DFT results

Crystal & Space group & Case & measured & Functional & Result \\
\hline
3C-SiC & F-43m & -2.4% uniaxial strain along [110] & unstrained SiC (F-43m): volume = 10.35 Å³/atom (diffraction) & PET-MAD-S 1.6 (machine-learned potential) & volume 10.2 Å3/atom \\
aluminum arsenide (AlAs) & - & -3.6% uniaxial strain along [110] & unstrained AlAs (zincblende, F-43m): band gap = 2.15 eV (300 K, indirect) & r2SCAN meta-GGA & calculated band gap E_g 1.46 eV \\